double perovskite strontium aluminum tantalate in Fm-3m, No. 225, substitutional In impurity at the Al site, 1 in 4 by HSE => calculated E_gap (HOMO-LUMO) 5.269 eV
LiAg3ZrSe4 in P-43m, No. 215 by GGA-PBEsol => cell volume per atom 25.2 Å3/atom
TaPd in P4/nmm, As substituting for Pd, 1 in 16 by r²SCAN => substitution energy 0.63 eV
LaPdGa2Si in C2, No. 5, substitutional In impurity at the Si site, 1 in 5 by HSE => density of states within about 0.4 eV of the Fermi energy 0.246 states/eV per atom
SrCaAuSi3 in Fmmm, Pt substituting for Au, 1 in 4 by HISS => density of states within about 0.4 eV of the Fermi energy 0.180 states/eV per atom
(001)-oriented BaCuBSe3 surface in C2/m, No. 12, 7.1 Å film by r²SCAN => calculated Eg (direct) 1.265 eV
(101)-oriented BaSr2Fe2O6 surface in I4/mmm, No. 139, 7.6 Å film by rigid-ion Morse (force field) (remark: not the ground state) => γ_surf 1.01 J/m²
(010)-oriented MgCd4Se2Te3 surface in Cm, No. 8, 8.9 Å film by TM (remark: doubtful: it includes the strain energy of another functional's geometry) => γ_surf 0.32 J/m²
TiTe2 (titanium ditelluride) in P6_3mc, No. 186, sheet, 2 layers by rVV10 (remark: doubtful: the result may have an error that comes from the set-up or the analysis) => work function 5.03 eV [measured: TiTe2 (1T-CdI2 type, P-3m1): work function = 5.5 eV ((001) face, very-low-energy electron diffraction)]
(0001)-oriented ZrCu3 surface in P6_3/mmc, No. 194, 8.4 Å film by optB88-vdW => work function 4.03 eV
NbTa5W3 in Imm2, No. 44 by SCAN+rVV10 => density of states within about 0.4 eV of the Fermi energy 0.940 states/eV per atom
ScHf2Rh4Zn in R-3m, No. 166, substitutional Cd impurity at the Zn site, 1 in 4 by HSE => density of states within about 0.4 eV of the Fermi energy 0.422 states/eV per atom
MgHgO2 in R-3m, No. 166 by GGA-PBEsol => lattice constant a 3.200 angstrom, lattice parameter c 17.98 angstrom, mass density 8.026 g/cc, average nearest-neighbour interatomic distance 2.006 angstrom, mean nearest-neighbour (NN) distance of magnesium for a coordination number of 6 2.113 angstrom
KGeH3 in P21/m by HSE (remark: doubtful) => electron effective mass m* 0.61 m₀
YInI6, neutral Y antisite on the In site in a sheet, 32-atom cell by HSE => electron affinity χ 4.38 eV
CrRh3 in Pm-3m, (111) surface, 8.6 Å film by r²SCAN => average nearest-neighbour interatomic distance 2.628 angstrom, vertical distance between the film's topmost and bottommost nuclei 6.513 angstrom, minimum interatomic distance 2.608 angstrom